DFT results

Calculations on VTa2NbO8 (space group No. 35) with PBE yield an atomic volume of 11.7 Å3/atom.
Calculations on ordered Al0.75Ga0.25Sb0.75As0.25 (space group No. 160) with revPBE yield an atomic volume of 28.9 Å3/atom.
With rev-vdW-DF2, we obtain for SnGeSeTe (space group Pm) an atomic volume of 27.8 Å3/atom.
With PBEsol, we obtain for Ta4WC5 (space group No. 71) an atomic volume of 10.8 Å3/atom.
With PET-MAD-S 1.6 (machine-learned potential), we obtain for ScGaAlN3 (space group I4mm) an atomic volume of 9.7 Å3/atom.
Calculations on In3GaAlP2As3 (space group Cm) with PBEsol yield an atomic volume of 24.8 Å3/atom.
With MACE-MPA-0+D3(BJ) (machine-learned potential), we obtain for InGaZnO4 (space group R3m) an atomic volume of 12.0 Å3/atom.
With rev-vdW-DF2, we obtain for GeSb2S2Te2 (space group No. 160) an atomic volume of 27.0 Å3/atom.
With PBE, we obtain for cadmium hafnate (CdHfO3) (space group No. 161) an atomic volume of 13.1 Å3/atom.
With PBEsol, we obtain for Sc2Al (space group No. 194) an atomic volume of 20.7 Å3/atom.
Experimentally, TiCrP (P-62m) has a volume of 12.96 Å³/atom (diffraction). Calculations on TiCrP (space group P-62m) with PET-OMat-S (machine-learned potential) yield an atomic volume of 12.8 Å3/atom.
Calculations on Ta3Hf3Sb2 (space group No. 25) with SevenNet-l3i5 (machine-learned potential) yield an atomic volume of 20.2 Å3/atom.
Experiment gives PbS (Fm-3m) a volume of 26.15 Å³/atom (diffraction). With r2SCAN, we obtain for PbS (space group P63mc) an atomic volume of 27.8 Å3/atom.
With PBE+D3(BJ), we obtain for CuSbPCl (space group P3m1) an atomic volume of 20.4 Å3/atom.
Calculations on ordered Cd0.25Zn0.75S (space group No. 38) with PBEsol yield an atomic volume of 21.6 Å3/atom.
With PET-OMat-S (machine-learned potential), we obtain for B2NP (space group R3m) an atomic volume of 8.8 Å3/atom.
Calculations on Na6Mn2C2AsPO14 (space group Pm) with PBEsol yield an atomic volume of 12.3 Å3/atom.
As measured, TiSi2 (Fddd) has a volume of 14.14 Å³/atom (diffraction). Calculations on C49 titanium disilicide (space group No. 63) with PBEsol yield an atomic volume of 13.9 Å3/atom.
With PBE+D3(BJ), we obtain for ordered Hf0.75Zr0.25Se2 (space group No. 12) an atomic volume of 24.3 Å3/atom.
With PW91, we obtain for InGa5P3Sb3 (space group No. 6) an atomic volume of 26.1 Å3/atom.
With EAM (force field), we obtain for L11 PtPd (space group R-3m) an atomic volume of 14.7 Å3/atom.
Calculations on TiMoN (space group No. 109) with MACE-MPA-0 (machine-learned potential) yield an atomic volume of 12.2 Å3/atom.
Calculations on PtPdTe4 (space group No. 14) with PET-OMAD-S (machine-learned potential) yield an atomic volume of 23.8 Å3/atom.
With PBEsol, we obtain for ordered Sc0.6In0.4N (space group No. 12) an atomic volume of 11.8 Å3/atom.